Computed values

We ran r2SCAN on Ga$_2$Te$_5$ in I4/m, tetragonal (-2.4% strain applied along the [001] axis) (remark: without LO-TO splitting) and found that its maximum zone-center phonon frequency (no LO-TO splitting) is 237 cm⁻¹.
We ran CAM-B3LYP on Al2NP in P3m1 and found that its computed lowest direct bandgap is 3.603 eV.
We ran r2SCAN+D3(BJ) on BSF in P3m1, trigonal (keeping the BSeF lattice) and found that its mean distance to the closest neighbouring atom is 1.578 Å and its average nearest-neighbor distance at the 3-coordinate S site is 2.049 Å.
We ran PBEsol on AlMnF$_5$ in Immm, orthorhombic (+1.6% isotropic strain within the (100) plane) (remark: without LO-TO splitting) and found that its maximum zone-center phonon frequency (no LO-TO splitting) is 690 cm⁻¹.
Measurements on Zr2Ga (I4/mcm) find a formation enthalpy of -160.2 kJ/mol (powder, high-temperature direct synthesis calorimetry). When Zr2Ga in I4/mmm is calculated with N12, the enthalpy of formation is -0.42 eV atom⁻¹.
We ran LDA on HgCdSSe in P3m1, trigonal and found that its average volume per atom is 26.2 Å^3/atom.
When LiBeAs in P4/nmm (+1.5% biaxial strain in the (100) plane) is calculated with r2SCAN+D3(BJ), the E$_{strain}$ is 3.021 meV/atom and the half-trace of the in-plane stress tensor (compression negative) is 2.234 GPa.
When RhKSe$_2$ in R3m, rhombohedral is calculated with r2SCAN, the enthalpy of formation is -0.87 eV atom⁻¹.
We ran AM05 on SrSbAsO$_6$ in P312, trigonal and found that its computed bandgap is 3.02 eV.
We ran r2SCAN on FrFeF6 in R-3 and found that its min. optical phonon freq. at Γ (imag. as negative) is 61.46 cm⁻¹.
When Al$_2$Ba$_2$O$_5$ in C2/m, monoclinic is calculated with DD-RSH-CAM, the computed bandgap is 6.83 eV.
When GaIr$_2$Mg in Fm-3m, cubic is calculated with MS-B86bl, the enthalpy of formation is -0.41 eV atom⁻¹.